Simulation summary

| Compound | Symmetry | Case | Theory | Remark | Result | lab value |
|---|---|---|---|---|---|---|
| L10 PtHg | - | - | DFT (r2SCAN) | - | V/N 17.6 Å^3/atom | volume 16.88 Å³/atom (diffraction) |
| HgSO₄ | Pmn2₁ | - | DFT (PBE) | - | enthalpy of formation -0.99 eV atom⁻¹ | formation enthalpy -704.2 kJ/mol (orthorhombic, 298 K) |
| SnMo₂O₈ | P3̄m1 | - | r²SCAN+rVV10 | - | volumetric mass density 4.35 g/cm^3; energy above the convex hull of competing phases 61 meV atom⁻¹; atomisation energy per atom 5.47 eV atom⁻¹ | - |
| MgPo | F4̄3m | temperature: 300 | DFT (r2SCAN) | - | c-axis lattice thermal conductivity at room temperature from the Boltzmann transport equation with r2SCAN 10.44 W m⁻¹ K⁻¹ | - |
| NaLi₅YSb₃ | P6₃mc | - | hybrid DFT (HSE06) | - | calculated band gap Eg 0.72 eV | - |
| N2TeS3 | Pnma | - | r²SCAN+D4 | - | net magnetic moment μ 0.00 μ_B/atom | - |
| Mo₂RuB₂ | Pnnm | - | DFT (r2SCAN) | - | enthalpy of formation -0.41 eV atom⁻¹ | - |
| Li₃Mn₂O₅ | C2/m | - | r²SCAN+U | - | net magnetic moment μ 0.00 μ_B/atom | - |
| RhTeI | P6₃mc | - | hybrid DFT (HSE06) | - | calculated band gap Eg 0.93 eV | - |
| UTa₃WC₅ | R3m | - | DFT (r2SCAN) | the magnetic order is undecided | maximum on-site magnetic moment 0.98 Bohr magnetons; magnetic polarization J 0.00 T; abs(P(EF)) 0.0 %; energy of the lowest non-ferromagnetic order relative to the ferromagnetic state -3 meV per magnetic atom | - |
| Lu₂FeAlO₆ | P2₁/c | - | DFT (r2SCAN) | - | maximum on-site magnetic moment 3.91 Bohr magnetons; magnetic polarization J 0.00 T; energy of the lowest non-ferromagnetic order relative to the ferromagnetic state -12 meV per magnetic atom | - |
| BaAl₂Si₄ | Cmc2₁ | - | r²SCAN+D3 | - | volumetric mass density 3.31 g/cm^3; energy above the convex hull of competing phases 40 meV atom⁻¹; density of states at the Fermi energy 0.068 per eV per atom | - |